[PW91] Cu5AuSn2 in Amm2, #38: average DOS within approximately ±0.2 eV of the Fermi level = 0.258 states/eV per atom
[MACE-MPA-0 (machine-learned potential)] Lu2GaAlO6 in C2/m, #12: volume per atom = 11.2 Å3/atom
[DFT-PBEsol] fcc lithium metal: average DOS within approximately ±0.4 eV of the Fermi level = 0.477 states/eV per atom
[DFT-PBE] NiFe2 in Fm-3m, #225: ΔE_f = 0.46 eV atom⁻¹
[PBE+D4] gallium selenide, 2D sheet (remark: without LO-TO splitting): ω_max(Γ) = 307 1/cm
[MACE-MPA-0 (machine-learned potential)] Mn2Fe2Co10NiPd in I4/mmm, #139, under biaxial strain of +2% in the (001) plane: strain energy per atom = 2.995 meV atom⁻¹, average in-plane stress (σ_xx + σ_yy)/2 (tensile > 0) = 1.864 GPa
[rigid-ion Morse (force field)] GeSi2O6 in C222, #21, uniaxially strained by +1.6% along [001]: volume per atom = 14.9 Å3/atom
[PBE+D3(BJ)] PAsO4 in Pnma, #62, under biaxial strain of -1.6% in the (001) plane: lowest optical-branch frequency at the BZ center (negative for an imaginary mode) = 29.62 1/cm
[SevenNet-0 (machine-learned potential)] IrMn3N in Pm-3m, #221: volume per atom = 11.9 Å3/atom; vs measured: volume = 11.98 Å³/atom (diffraction)
[DFT-r2SCAN] BaSrZr2O6 in P4/mmm: calculated smallest direct gap = 4.040 eV
[DFT-PBEsol] Hf2Nb2VC5 in R3m: volume per atom = 11.0 Å3/atom
[HSE06@PBE] BiSbTe3, 2D sheet (remark: doubtful): calculated smallest direct gap = 1.566 eV
[GFN1-xTB (tight binding)] In5BN6 in P31m: volume per atom = 15.0 Å3/atom
[SevenNet-0 (machine-learned potential)] Na2H2OTe in Pm, #6: lowest optical-branch frequency at the BZ center (negative for an imaginary mode) = 65.76 1/cm
[DFT-PBE] Pt4As7Sb in R3, #146 (remark: doubtful: it includes the strain energy of another functional's geometry): ΔE_f = -0.46 eV atom⁻¹
[rigid-ion Morse (force field)] TiGe3O8 in C2/m, #12: volume per atom = 9.7 Å3/atom
[rSCAN] yttrium niobate in P-1, #2 (remark: doubtful: it includes the strain energy of another functional's geometry): energy relative to the P-4m2 phase = -202.8 meV atom⁻¹
[PET-OMat-S (machine-learned potential)] Ag2PdBr4 in P4/mmm, #123 (remark: without LO-TO splitting): ω_max(Γ) = 255 1/cm
[rev-vdW-DF2] Hf2SnGeO8 in Cmmm, #65, under biaxial strain of -0.75% in the (010) plane: calculated smallest direct gap = 2.087 eV
[DFT-r2SCAN] IrNi3Si4 in Pm, #6: a = 5.194 Å, b = 3.357 Å, c lattice constant = 5.784 Å, ρ = 7.915 g cm⁻³, average nearest-neighbor distance = 2.304 Å, lattice parameter β (conventional cell) = 90.02 degrees
[DFT-r2SCAN] NbW2MoS8 in Pmm2, #25, under biaxial strain of +3% in the (010) plane: calculated VBM–CBM gap = 0.00 eV
[DFT-r2SCAN] indium monosulfide in P63/mmc, #194: ΔE_f = -0.49 eV atom⁻¹; vs measured: InS (Pnnm): formation enthalpy = -138.1 kJ/mol (298.15 K)
[DFT-PBE] Ag2InTaO5 in P4mm, #99: average DOS within approximately ±0.2 eV of the Fermi level = 0.056 states/eV per atom
[LDA (VWN)] InGaAs2 in P3m1, #156: calculated VBM–CBM gap = 0.00 eV; vs measured: Ga0.5In0.5As (alloy, F-43m): band gap = 0.72 eV (polycrystal, 300 K, direct, n = 5e16 to 2.5e18 cm-3, photoconductivity)